Lu3(SeO3)4F (P63): calculated and measured properties

Volume. Calculations give 15.02 Å³/atom with DFT-r2SCAN. Measurements give 14.94 Å³/atom (273 K, diffraction).